First-principles data

When CuPdSn8 (space group C222) is calculated with PBE, the volume is 24.7 Å3/atom. When AuCoSn8 (space group C222) is calculated with PBEsol, the volume is 23.2 Å3/atom. In the lab, unstrained FeB4 (Pnnm) shows a volume of 7.28 Å³/atom (diffraction). When FeB4 (space group Pnnm) (-2.4% biaxial strain in the (100) plane) is calculated with SCAN, the volume is 6.9 Å3/atom. As measured, InN (P63mc) has a volume of 15.39 Å³/atom (diffraction). When B1 indium mononitride is calculated with r²SCAN, the volume is 12.6 Å3/atom. Measurements on unstrained Cu3PS4 (Pmn21) find a volume of 17.52 Å³/atom (diffraction). When copper(I) tetrathiophosphate (space group Pm) (+1.6% isotropic strain within the (001) plane) is calculated with PBEsol, the volume is 17.2 Å3/atom. In experiments on Eu2Pt3Si5 (Ibam), the volume is 17.51 Å³/atom (293 K, diffraction). We ran PBE+U on Eu2Pt3Si5 (space group Ibam) and found that its volume is 18.1 Å3/atom. When BiI2S2Sb (space group Pmn2_1) (uniaxial strain ∥ [100]: +1%) is calculated with SevenNet-0+D3(BJ) (machine-learned potential), the volume is 29.5 Å3/atom. As measured, CdTe (F-43m) has a volume of 34.01 Å³/atom (diffraction). We ran PET-OMat-S (machine-learned potential) on wurtzite cadmium(II) telluride and found that its volume is 36.4 Å3/atom. When Ga2In6STe7 (space group Amm2) is calculated with r²SCAN, the volume is 31.3 Å3/atom. We ran PBEsol on WMoRu2Co4 (space group Amm2) (+1% biaxial strain in the (001) plane) and found that its volume is 12.2 Å3/atom. Measurements on ZnS (P63mc) find a volume of 19.81 Å³/atom (diffraction). When wurtzite zinc monosulfide (initially wurtzite) is calculated with Stillinger-Weber (force field), the volume is 19.7 Å3/atom. In the lab, unstrained InLa3 (Pm-3m) shows a volume of 32.88 Å³/atom (diffraction). We ran PET-OMat-S (machine-learned potential) on InLa3 (space group P6_3/mmc) (-3.6% isotropic strain within the (10-10) plane) and found that its volume is 31.9 Å3/atom. We ran r²SCAN on NbP2Ta (space group Imm2) and found that its volume is 15.9 Å3/atom. We ran PBEsol on cubic perovskite rubidium tribromoplumbate and found that its volume is 40.4 Å3/atom. We ran PBEsol on N6Nb4RuV (space group P3m1) and found that its volume is 10.0 Å3/atom. We ran PBEsol on Ga2NbTi (space group Pmmm) (-0.75% isotropic strain within the (001) plane) and found that its volume is 15.4 Å3/atom. When CaMg (space group Imma) is calculated with MEAM (force field), the volume is 31.4 Å3/atom. In experiments on SnO2 (P42/mnm), the volume is 11.91 Å³/atom (diffraction). We ran r2SCAN+SOC on SnO2 (space group P42/nmc) and found that its volume is 11.4 Å3/atom. We ran PET-OMat-S (machine-learned potential) on AlIn7N8 (space group P-42m) and found that its volume is 15.3 Å3/atom. We ran PBE on Cd7S2Se5 (space group R-3m) and found that its volume is 22.9 Å3/atom. We ran RPBE on MgCu2-type BaPd2 (+1.6% isotropic strain within the (001) plane) and found that its volume is 23.2 Å3/atom. When unstrained SiO2 (C2/c) is measured, the volume is 12.71 Å³/atom (diffraction). We ran MACE-MPA-0 (machine-learned potential) on coesite (SiO2) (space group C2/c) (-3% biaxial strain in the (001) plane) and found that its volume is 11.4 Å3/atom. Measurements on InBi (P4/nmm) find a volume of 29.88 Å³/atom (diffraction). We ran PBEsol on indium monobismuthide (space group P4/nmm) and found that its volume is 29.1 Å3/atom. We ran r2SCAN+D3(BJ)-ATM on AgCCd2Cl (space group Imma) (Ima2-type ordering) and found that its volume is 18.3 Å3/atom. We ran SevenNet-0 (machine-learned potential) on KCrAs2O7 (space group C2) (-3% biaxial strain in the (001) plane) (remark: doubtful: the cells may differ in a second way, such as a distortion that only some of them made, so their differences needn't come from the stated change) and found that its volume is 18.5 Å3/atom. We ran PBE on HfO2S2Ti (space group Cmmm) (pressurized to 12 GPa) and found that its volume is 14.5 Å3/atom. We ran Stillinger-Weber (force field) on CdSeTeZn (space group R3m) and found that its volume is 28.1 Å3/atom. We ran PET-OMat-S (machine-learned potential) on Rb2CuBiCl6 (space group P-3m1) and found that its volume is 30.5 Å3/atom. Experimentally, NaOH (P21/m) has a volume of 10.98 Å³/atom (diffraction). We ran PBEsol on caustic soda (space group R3m) and found that its volume is 10.1 Å3/atom. We ran PET-MAD-S 1.6+D3(BJ) (machine-learned potential) on InN4Sc2Y (space group R-3m) (uniaxial strain ∥ [0001]: -1.2%) and found that its volume is 12.2 Å3/atom. Experiment gives O2RbSc (P63/mmc) a volume of 14.63 Å³/atom (diffraction). We ran PET-OMat-S (machine-learned potential) on O2RbSc (space group R-3m) and found that its volume is 15.1 Å3/atom. Experimentally, Ta (Im-3m) has a volume of 18.06 Å³/atom (diffraction). We ran PBE on Ta (space group Im-3m) and found that its volume is 18.3 Å3/atom.